First-principles data

formula  space group  theory  result  observed
Hf2Rh3In  P-3m1  DFT-r2SCAN  closest Hf–Rh contact distance 2.72 Å; closest Rh–In contact distance 2.77 Å  -
trigonal CsUNb2O8  P-3m1  r2SCAN+U  separation of the two highest valence bands in the VBM spin channel 1.11 eV; absolute VBM↑–VBM↓ separation 1.13 eV  -
monoclinic LaIn2AlSe6  C2/c  r2SCAN+rVV10  per-atom electron population of the occupied Al(3p) states 1.7; per-atom electron population of the occupied Se(4p) states 4.6; centroid of the occupied Se 4p PDOS (E_VBM = 0) -2.13 eV  -
C17H10Br2O4S  P-1  r2SCAN+rVV10  calculated electronic band gap 3.0 eV  -
C4H6N3NaO6  P21/c  r2SCAN+rVV10  principal EFG component Vzz at the Na site -0.34 ×10²¹ V/m²; Na-site field-gradient asymmetry parameter 0.69; Na quadrupolar coupling magnitude 0.863 MHz; frequency of the uppermost Na NQR line 0.464 MHz  -
rhombohedral CdZnSe2  R3m  GW (G0W0@r2SCAN)  calculated direct gap Eg^dir 2.00 eV; quasiparticle renormalization factor Z at the VBM 0.77; renormalisation factor Z at the conduction-band minimum 0.80; calculated band-gap energy (incl. SOC) 1.88 eV; calculated lowest direct energy gap with spin–orbit effects 1.88 eV  CdZnSe2 (alloy, F-43m): band gap 2.1 eV (experimental value quoted from Adachi's 2009 compilation)
tetragonal SrInAlTe4  P4/nbm  r2SCAN with spin–orbit coupling  r2SCAN band gap with spin-orbit coupling 0.98 eV  -
orthorhombic Sr2MgZn5  Cmcm  DFT-r2SCAN  Sr 4d contribution to N(EF) in states per eV per Sr atom 1.07; Zn 3d contribution to N(EF) in states per eV per Zn atom 0.006  -
orthorhombic LaAuAl  Pnma  DFT-r2SCAN  ρλ figure of merit along the worst transport axis 21.5 ×10⁻¹⁶ Ω m²  -
rhombohedral Li3Tl3CdI8  R-3m  r2SCAN+rVV10  average net Bader charge per Li atom 0.91 e; average net Bader charge per Tl atom 0.59 e; average net Bader charge per Cd atom 0.92 e; average net Bader charge per I atom -0.68 e  -
monoclinic CsCrGeTe3  P2_1/m  r2SCAN+rVV10 shifted to the HSE06 gap  calculated energy difference ΔE (absorption onset minus band gap) 0.13 eV; direct optical absorption onset E_onset at 10 μm⁻¹ 1.53 eV; 589 nm absorption coefficient due to k-conserving transitions 21 per μm; ideal solar conversion efficiency of a 0.5 micron thick PV cell without phonon-assisted absorption 26.7 %  -
Bi4As3S  Pm  r2SCAN+rVV10  per-atom electron population of the occupied Bi(6s) states 1.9; occupied Bi 6s band centre relative to EF -11.34 eV; per-atom electron population of the occupied Bi(6p) states 2.6; per-atom electron population of the occupied As(4s) states 1.8; occupied As 4s band centre relative to EF -11.10 eV; per-atom electron population of the occupied As(4p) states 3.6  -
orthorhombic Ca3Pd2Ga2  Pbcm  DFT-r2SCAN  density of states at the Fermi energy 0.41 per eV per atom  -
monoclinic CoIr5  C2/m  DFT-r2SCAN  atomic volume 14 A^3/atom  -
Hf4NiCu  P4/mmm  DFT-r2SCAN  formation energy -0.2 eV/atom  -
AgZnAl2  P2/m  DFT-r2SCAN  density of states at the Fermi energy 0.29 per eV per atom  -
rhombohedral SrGa2SnO6  R-3  DFT-HSE06  calculated electronic band gap 4.9 eV  -
monoclinic Mg2Rh4Zn3  C2/m  DFT-r2SCAN  atomic volume 14 A^3/atom  -
monoclinic Ni8P2S  C2/m  DFT-r2SCAN  real relative permittivity (n² − k²) at 633 nm -4.0; imaginary permittivity ε″ at 633 nm 20  -
TiMn5Co6  Immm  DFT-r2SCAN  relative change in magnetic moment per unit volumetric strain, (dM/M)/(dV/V) 0.44; B 194 GPa  -
monoclinic Hf8MnCo2  C2/m  DFT-r2SCAN  interband ε2 at 0.5 eV 54; interband ε2 at 0.75 eV 34; interband ε2 at 1 eV 25; interband ε2 at 1.25 eV 25; interband ε2 at 1.5 eV 25; interband ε2 at 2 eV 26  -
monoclinic AgAuSe2  P2_1/c  DFT-r2SCAN  plasma frequency 2.05 eV; Fermi velocity vF (rms) 3.87 ×10⁵ m/s; bulk resistivity × electron mean free path 48.4 ×10⁻¹⁶ Ω m²; min. plasma freq. 1.19 eV; max. plasma freq. 3.09 eV; ρλ product along the best axis 22.6 ×10⁻¹⁶ Ω m²  -
K2PbP2O7  P-1  DFT-r2SCAN  atomic volume 15 A^3/atom  -
CaY2Si6  P6/mmm  DFT-r2SCAN  reflectance at a wavelength of 450 nm 61 %; reflectance at a wavelength of 550 nm 67 %; reflectance at a wavelength of 633 nm 71 %; reflectance at a wavelength of 650 nm 72 %  -